First-principles data

According to r2SCAN, chalcopyrite AgInSe2 (space group I-42d) has an elastic constant C33 of 60.51 GPa, an elastic constant C44 of 19.00 GPa, a Poisson's ratio (Hill average) of 0.378, a longitudinal speed of sound in a polycrystal of 3.509 km/s, a transverse speed of sound in a polycrystal of 1.555 km/s and an elastic Debye temperature of 172.0 K. Measurements on it find a longitudinal speed of sound of 3.296 km/s (tetragonal chalcopyrite, ceramic, ultrasonic resonance interference), a transverse speed of sound of 1.515 km/s (tetragonal chalcopyrite, ceramic, ultrasonic resonance interference) and a Debye temperature of 138 K (chalcopyrite, single crystal).
At the PBEsol level, V2MoCrN4 (space group #187) shows an elastic constant C33 of 846.8 GPa, an elastic constant C44 of 255.5 GPa, a Poisson's ratio (Hill average) of 0.218, a longitudinal speed of sound in a polycrystal of 9.762 km/s, a transverse speed of sound in a polycrystal of 5.861 km/s and an elastic Debye temperature of 940.5 K.
According to HSE06, InAl4AsSb4 (space group #82) (at 1 GPa) has an elastic constant C33 of 91.60 GPa, an elastic constant C44 of 41.84 GPa, a Poisson's ratio (Hill average) of 0.274, a longitudinal speed of sound in a polycrystal of 4.781 km/s, a transverse speed of sound in a polycrystal of 2.668 km/s and an elastic Debye temperature of 290.0 K.
According to r2SCAN, LaTiNbO6 (space group #163) has an elastic constant C33 of 170.5 GPa, an elastic constant C44 of 53.06 GPa, a Poisson's ratio (Hill average) of 0.333, a longitudinal speed of sound in a polycrystal of 6.587 km/s, a transverse speed of sound in a polycrystal of 3.298 km/s and an elastic Debye temperature of 462.4 K.
According to PBEsol, LiScHf2O6 (space group #146) has an elastic constant C33 of 231.2 GPa, an elastic constant C44 of 88.42 GPa, a Poisson's ratio (Hill average) of 0.263, a longitudinal speed of sound in a polycrystal of 5.984 km/s, a transverse speed of sound in a polycrystal of 3.394 km/s and an elastic Debye temperature of 496.2 K.
At the HSE06+D3 level, Ag2TeI6 (space group #148) shows an elastic constant C33 of 10.73 GPa, an elastic constant C44 of 3.18 GPa and a Poisson's ratio (Hill average) of 0.295.
At the PBEsol level, Cd4SSe2Te (space group #123) shows an elastic constant C33 of 117.5 GPa, an elastic constant C44 of 24.94 GPa, a Poisson's ratio (Hill average) of 0.307, a longitudinal speed of sound in a polycrystal of 3.943 km/s, a transverse speed of sound in a polycrystal of 2.081 km/s and an elastic Debye temperature of 243.5 K.
According to r2SCAN, powellite (calcium molybdate) has an elastic constant C33 of 133.5 GPa, an elastic constant C44 of 37.70 GPa, a Poisson's ratio (Hill average) of 0.291, a longitudinal speed of sound in a polycrystal of 5.738 km/s, a transverse speed of sound in a polycrystal of 3.113 km/s and an elastic Debye temperature of 439.7 K. Experiment gives it a C33 of 126.5 GPa (tetragonal, single crystal, 298 K), a C44 of 36.9 GPa (tetragonal 4/m, single crystal), a Poisson's ratio of 0.291 (293 K, Hill average from single-crystal elastic constants), a longitudinal speed of sound of 5.601 km/s (tetragonal, single crystal, 298 K, Hill average of single-crystal constants, adiabatic, ultrasonic pulse), a transverse speed of sound of 3.066 km/s (tetragonal, single crystal, 298 K, Hill average of single-crystal constants, adiabatic, ultrasonic pulse) and a Debye temperature of 432.8 K (298 K, from elastic constants, Hill average from single-crystal elastic constants, ultrasonic pulse).
According to PBEsol, Ni4BGe (space group #123) (with the lattice vectors of Ni4BSi) has an elastic constant C33 of 322.2 GPa, an elastic constant C44 of 37.95 GPa, a Poisson's ratio (Hill average) of 0.392, a longitudinal speed of sound in a polycrystal of 6.247 km/s, a transverse speed of sound in a polycrystal of 2.632 km/s and an elastic Debye temperature of 403.0 K.
At the HSEsol level, Zr6C (space group P-31m) shows an elastic constant C33 of 204.9 GPa, an elastic constant C44 of 60.44 GPa, a Poisson's ratio (Hill average) of 0.255, a longitudinal speed of sound in a polycrystal of 5.560 km/s, a transverse speed of sound in a polycrystal of 3.190 km/s and an elastic Debye temperature of 384.1 K.
According to r2SCAN, MgLi2GeS4 (space group #121) has an elastic constant C33 of 54.25 GPa, an elastic constant C44 of 24.84 GPa, a Poisson's ratio (Hill average) of 0.305, a longitudinal speed of sound in a polycrystal of 5.464 km/s, a transverse speed of sound in a polycrystal of 2.894 km/s and an elastic Debye temperature of 350.6 K.
According to PBEsol, Lu4ZrAg5 (space group #123) has an elastic constant C33 of 112.9 GPa, an elastic constant C44 of 44.85 GPa, a Poisson's ratio (Hill average) of 0.346, a longitudinal speed of sound in a polycrystal of 3.527 km/s, a transverse speed of sound in a polycrystal of 1.710 km/s and an elastic Debye temperature of 207.1 K.
At the PBEsol level, LuZrSbO6 (space group #149) (with the lattice vectors of LaZrSbO6) shows an elastic constant C33 of 122.5 GPa, an elastic constant C44 of 48.71 GPa, a Poisson's ratio (Hill average) of 0.253, a longitudinal speed of sound in a polycrystal of 5.213 km/s, a transverse speed of sound in a polycrystal of 2.999 km/s and an elastic Debye temperature of 407.8 K.
At the r2SCAN level, CaCo2Pb2 (space group #139) shows an elastic constant C33 of 115.1 GPa, an elastic constant C44 of 24.27 GPa, a Poisson's ratio (Hill average) of 0.335, a longitudinal speed of sound in a polycrystal of 3.507 km/s, a transverse speed of sound in a polycrystal of 1.748 km/s and an elastic Debye temperature of 211.1 K.
According to HSE06, Sc4AgCu2Zn (space group #166) has an elastic constant C33 of 158.7 GPa, an elastic constant C44 of 39.40 GPa, a Poisson's ratio (Hill average) of 0.281, a longitudinal speed of sound in a polycrystal of 5.145 km/s, a transverse speed of sound in a polycrystal of 2.840 km/s and an elastic Debye temperature of 356.1 K.
At the HISS level, Ca2YO3 (space group P-3m1) shows an elastic constant C33 of 253.6 GPa, an elastic constant C44 of 98.30 GPa, a Poisson's ratio (Hill average) of 0.224, a longitudinal speed of sound in a polycrystal of 7.669 km/s, a transverse speed of sound in a polycrystal of 4.571 km/s and an elastic Debye temperature of 631.1 K.